TiSiO$_4$ (space group Cmmm), +3% biaxial strain in the (001) plane, other dimensions held / LDA / calculated bandgap energy 1.08 eV
CoVSe4 (space group Cmmm) / AM05 / density of states N(E) averaged over approximately E$_F$ ± 0.2 eV 0.837 states/eV per atom
ordered Ba$_{0.5}$Sr$_{0.5}$TiO$_3$ (space group Cm) / GGA-PBE (remark: doubtful) / hole effective mass (harmonic mean over directions) 1.481 m0
Pb3SnTi2O9 (space group Cmmm) / SevenNet-0+D3(BJ) (machine-learned potential) / ΔH$_f$ -2.09 eV atom⁻¹
orthorhombic MnAl$_6$ / GGA-PBE / lattice parameter along the a axis 7.525 Å / cell length b 6.454 Å / lattice constant c 8.845 Å / crystal density 3.353 g/cc / mean nearest-neighbour distance 2.503 Å / minimum distance from Al to its nearest neighbors 2.431 Å [measured: a = 7.552, b = 6.498, c = 8.87 Å (on the paper's own axes), density 3.3065 g/cm³ (single crystal, contains slight Zn, Zn0.03Mn0.96Al6, X-ray density)]
ZrSnTe$_4$, free-standing 2D crystal / GGA-PBE / lattice parameter along the a axis 3.990 Å / cell length b 7.271 Å / mean nearest-neighbour distance 2.927 Å / out-of-plane distance between the outermost atoms 3.581 Å / minimum distance from Te to its nearest neighbors 2.917 Å / distance from tellurium to the furthest atom in its first coordination sphere 3.064 Å
ZrNb$_3$Si$_4$ (space group Pm) / RPBE / density of states N(E) averaged over approximately E$_F$ ± 0.2 eV 0.569 states/eV per atom
CrPtTe4 (space group P2/m) / r²SCAN (remark: doubtful: it includes the strain energy of another functional's geometry) / ΔH$_f$ -0.39 eV atom⁻¹